First-principles data

HfGeSi2O8 (space group Pmmm) by GGA-PBE → V/N 9.8 Å³/atom
2H-CuGaO2 (space group P6_3/mmc) by revPBE → frequency of the lowest Γ-point optical mode (negative values denote imaginary frequencies) 45.44 cm^-1
ordered Sc0.6Al0.4N (space group R-3m), (0001) in-plane biaxial strain of -1.5% by GGA-PBE → harmonic mean of the directional hole effective masses 0.475 mₑ, total energy per atom referenced to zero strain 8.029 meV atom⁻¹, ⟨σ_∥⟩ (tension positive) -8.298 GPa
W2NiAl5 (space group P4/mmm) by r²SCAN → calculated band gap E_g 0.00 eV
Sr2HfTiO6 (space group I4/m) by MACE-MPA-0+D3(BJ) (machine-learned potential) (remark: without LO-TO splitting) → top zone-centre optical mode 815 cm^-1
BiAsSe2Te (space group R3m) by PET-OMAD-S+D3(BJ) (machine-learned potential) → compression modulus 52 GPa
DyBi2O4Br (space group P4/mmm) by GGA-PBE → V/N 18.0 Å³/atom [experiment: volume = 17.17 Å³/atom (diffraction)]
wurtzite ZnS (space group P6_3mc) by PBE0@PBE → calculated band gap E_g 4.20 eV [experiment: band gap = 3.91 eV (2H, 2 K, gap at Gamma)]
wurtzite CdS by GGA-PBE → calculated band gap E_g 1.11 eV [experiment: band gap = 2.42 eV (hexagonal)]
alpha-SnSe (space group Pnma) by rVV10 → V/N 28.8 Å³/atom [experiment: SnSe (Fm-3m): volume = 27.27 Å³/atom (diffraction)]
Hf3O8 (space group Cmmm) by GGA-PBE → V/N 14.1 Å³/atom
YSc2N3 (space group P4/mmm) by r²SCAN → calculated minimum vertical band gap 0.373 eV
Hf2ZrTiSi4 (space group Pm), +1.6% biaxial strain in the (010) plane, other dimensions held by RPBE → calculated band gap E_g 0.00 eV
Sr2ZrHfO6 (space group Pmm2) by HSE06@PBE → calculated band gap E_g 5.35 eV
Ba2ZrSnO6 (space group Fm-3m) by HSEsol → calculated minimum vertical band gap 5.944 eV [experiment: BaZr0.5Sn0.5O3 (alloy, Pm-3m): band gap = 4.2 eV (UV-vis diffuse reflectance at room temperature)]
ordered Sn0.1Si0.4Ge0.5 (space group R3m), (11-20) in-plane biaxial strain of -2% by GGA-PBE (remark: doubtful: the k-mesh, or the interpolation on it, may be too coarse) → DOS near E_F (about ±0.2 eV) 0.062 states/eV per atom
CrMoN2 (space group P-3m1), (11-20) in-plane biaxial strain of -2.25% by MACE-MPA-0 (machine-learned potential) → V/N 9.1 Å³/atom
LiGaAsCl (space group I2_12_12_1) by GGA-PBE → V/N 23.6 Å³/atom
NbZr2O6 (space group P-3m1) by rSCAN → V/N 10.7 Å³/atom
beta-Sn3N4 by PET-OMat-S (machine-learned potential) → polycrystalline shear modulus in the Voigt-Reuss-Hill approximation 28.42 GPa, E_Hill 78.48 GPa, C11 146.9 GPa, C12 100.4 GPa, C13 64.48 GPa, C33 240.4 GPa [experiment: Sn3N4 (γ, spinel, Fd-3m): shear modulus = 64 GPa (nanoindentation)]
Na2NiO2 (space group Cmc21) by r2SCAN0 → calculated band gap E_g 4.77 eV
ordered Zr0.5Ti0.5Si (space group Cmmm) by GGA-PBEsol (remark: doubtful) → mean Fermi speed 3.913 10⁵ m/s
InBN2 (space group P3m1) by GGA-PBEsol (remark: doubtful: it includes the strain energy of another functional's geometry) → E_f 0.08 eV/atom
InAl4GaN6 (space group P3m1), (10-10) in-plane biaxial strain of +3% by PET-OMAD-S (machine-learned potential) → V/N 11.9 Å³/atom
HfSi5N8 (space group I-4) by PBE+rVV10L → V/N 10.6 Å³/atom
CeNi4Cd (space group F-43m), uniaxial [001] strain of -1.5% by GGA-PBE → frequency of the lowest Γ-point optical mode (negative values denote imaginary frequencies) 106.0 cm^-1
CdI2-type SnSe2, (0001) in-plane biaxial strain of -1% by PBE+D3(BJ) → cell parameter a 3.796 Å, lattice parameter c 6.064 Å, ρ 6.070 g/cm^3, average nearest-neighbor distance 2.716 Å, minimum first-shell coordination distance d_min of Sn 2.716 Å, distance from tin to the furthest atom in its first coordination sphere 2.716 Å [experiment: unstrained SnSe2 (CdI2 type (C6), P-3m1): a = 3.811 Å; unstrained SnSe2 (trigonal, P-3m1): density = 6.01 g/cm³]
ordered W0.75Mo0.25S2 (space group Imm2), (010) in-plane biaxial strain of +1% by GFN1-xTB (tight binding) → harmonic mean of the directional hole effective masses 0.735 mₑ, total energy per atom referenced to zero strain 2.374 meV atom⁻¹, ⟨σ_∥⟩ (tension positive) 2.179 GPa
FeCoNi2 (space group Pmm2), -3% biaxial strain in the (001) plane by GGA-PBEsol → net magnetization 1.38 μB/atom
MoSSe (space group P6_3mc), uniaxial [1-100] strain of +0.8% by GW (G₀W₀@PBE) (remark: doubtful) → calculated minimum vertical band gap 2.155 eV
SnSi2O6 (space group C222) by HSE06@PBE → calculated minimum vertical band gap 5.150 eV
HfTi6C2N5 (space group R3m), (0001) in-plane biaxial strain of -2.4% by GGA-PBEsol → DOS near E_F (about ±0.4 eV) 0.316 states/eV per atom, total energy per atom referenced to zero strain 20.66 meV atom⁻¹, ⟨σ_∥⟩ (tension positive) -14.49 GPa